BaIn2O4 (P21/c): theory against experiment

### Band gap
| source | value | notes |
|---|---|---|
| r²SCANh, on the r²SCAN structure | 2.60 eV | calculated |
| rev-vdW-DF2 | 1.30 eV | calculated |
| G₀W₀@r²SCAN, on the r²SCAN structure | 3.09 eV | calculated |
| BLYP | 1.16 eV | calculated |
| PBEsol | 1.36 eV | calculated |
| HSE06 | 2.74 eV | calculated |
| B3LYP, on the r²SCAN structure | 3.03 eV | calculated |
| PBE | 1.27 eV | calculated |
| AM05 | 1.42 eV | calculated |
| optB88-vdW | 1.30 eV | calculated |
| vdW-DF3-opt2 | 1.31 eV | calculated |
| LDA | 1.46 eV | calculated |
| vdW-DF2 | 1.00 eV | calculated |
| r2SCAN | 1.86 eV | calculated |
| measured | 2.8 eV | monoclinic, powder, diffuse reflectance |

### Volume
| source | value | notes |
|---|---|---|
| AM05 | 14.76 Å³/atom | calculated |
| r2SCAN | 14.8 Å³/atom | calculated |
| r²SCAN+D3 | 14.66 Å³/atom | calculated |
| optB88-vdW | 15.1 Å³/atom | calculated |
| HSE06 | 14.75 Å³/atom | calculated |
| LDA | 14.22 Å³/atom | calculated |
| revPBE+D3 | 15.06 Å³/atom | calculated |
| B3LYP | 15.29 Å³/atom | calculated |
| PBEsol | 14.68 Å³/atom | calculated |
| PBE+D3 | 15.01 Å³/atom | calculated |
| PBE0 | 14.74 Å³/atom | calculated |
| rVV10 | 15.44 Å³/atom | calculated |
| PBE | 15.33 Å³/atom | calculated |
| r²SCAN+D4 | 14.7 Å³/atom | calculated |
| measured | 14.68 Å³/atom | diffraction |